Computed values

According to MACE-MPA-0 (machine-learned potential), MoPt2Co [Cmcm] has a bulk modulus K of 270 GPa.

According to PET-OMAD-S (machine-learned potential), Hf$_{3}$Sb$_{4}$ [No. 139] has a bulk modulus K of 87 GPa.

At the MACE-MPA-0 (machine-learned potential) level, HfLaSbO$_{6}$ [No. 149] shows a bulk modulus K of 121 GPa.

At the PBEsol level, PtCuO2 [P2/m] shows a bulk modulus K of 166 GPa.

At the PET-OMAD-S (machine-learned potential) level, CuSrGe$_{3}$ [No. 107] (in the unit cell of SrPdGe$_{3}$) shows a bulk modulus K of 56 GPa.

According to r2SCAN+rVV10, VNbS$_{2}$Se$_{2}$ [No. 164] has a bulk modulus K of 42 GPa.

According to SevenNet-l3i5 (machine-learned potential), SrBa2PbTe4 [P2/m] has a bulk modulus K of 29 GPa.

At the PET-OMat-S (machine-learned potential) level, Ti2HfZrRh12 [I4/mmm] shows a bulk modulus K of 218 GPa.

At the PET-MAD-S 1.6+D3(BJ) (machine-learned potential) level, silicon diselenide (SiSe$_{2}$) [No. 122] shows a bulk modulus K of 29 GPa.

According to PBEsol, Li2V2SeTe3 [P3m1] (at 4 GPa) has a bulk modulus K of 76 GPa.

At the rigid-ion Morse (force field) level, MgAl2TiO6 [P-3m1] shows a bulk modulus K of 143 GPa.

At the PBEsol level, AgInSn [F-43m] (on the lattice of CuInSn) shows a bulk modulus K of 125 GPa.

At the MACE-MPA-0 (machine-learned potential) level, BiLaO$_{2}$ [No. 166] shows a bulk modulus K of 88 GPa.

At the MACE-MPA-0 (machine-learned potential) level, Rb2KAs [P6_3/mmc] shows a bulk modulus K of 14 GPa.

According to LDA, In4SnTe4 [Pa-3] has a bulk modulus K of 24 GPa.

At the PET-OMat-S (machine-learned potential) level, Sn$_{5}$In$_{2}$Ti$_{4}$Ge [No. 8] shows a bulk modulus K of 82 GPa.

At the rigid-ion Morse (force field) level, gadolinium stannate (Gd$_{2}$Sn$_{2}$O$_{7}$) [No. 12] shows a bulk modulus K of 92 GPa. Experiment gives Gd2Sn2O7 (Fd-3m) a bulk modulus of 192.8 GPa (powder, ultrasonic resonance).

At the HSE06 level, TiNbN [P4/nmm] (on the lattice of ZrNbN) shows a bulk modulus K of 126 GPa.

According to PET-OMat-S+D3(BJ) (machine-learned potential), TlGeBiI$_{6}$ [No. 149] has a bulk modulus K of 16 GPa.

At the MACE-MPA-0 (machine-learned potential) level, ZnSc$_{3}$O [No. 63] shows a bulk modulus K of 93 GPa.

According to r2SCAN, D022 Pd$_{3}$Ta [No. 139] has a bulk modulus K of 231 GPa.

According to PET-OMat-S (machine-learned potential), Sr4Au3Sn [Pmm2] has a bulk modulus K of 33 GPa.

According to MACE-MPA-0+D3(BJ) (machine-learned potential), AlCr$_{2}$LuO$_{6}$ [No. 146] has a bulk modulus K of 211 GPa.

According to r2SCAN, Ga$_{2}$TlAg$_{3}$S$_{6}$ [No. 82] (in the unit cell of Ag$_{3}$TlGa$_{2}$Se$_{6}$) has a bulk modulus K of 29 GPa.

According to MEAM (force field), NiV$_{8}$ [No. 139] has a bulk modulus K of 170 GPa.

At the PBEsol level, FeNbAs [No. 189] (remark: not the ground state) shows a bulk modulus K of 230 GPa.

At the PBEsol level, Pt$_{3}$Cu$_{2}$IrMo$_{2}$ [No. 25] shows a bulk modulus K of 272 GPa.

According to PET-OMat-S (machine-learned potential), TiPtAg2 [P21/m] has a bulk modulus K of 123 GPa.

At the SevenNet-l3i5 (machine-learned potential) level, LiNaRb$_{4}$B$_{2}$P$_{4}$ [No. 8] shows a bulk modulus K of 10 GPa.

According to PET-OMat-S (machine-learned potential), Ag2NiSn [P3m1] has a bulk modulus K of 80 GPa.

At the rVV10 level, C6H9N3Te2 [P21] shows a bulk modulus K of 10 GPa.

According to PET-OMat-S (machine-learned potential), Pd$_{3}$Y$_{2}$In [No. 123] has a bulk modulus K of 91 GPa.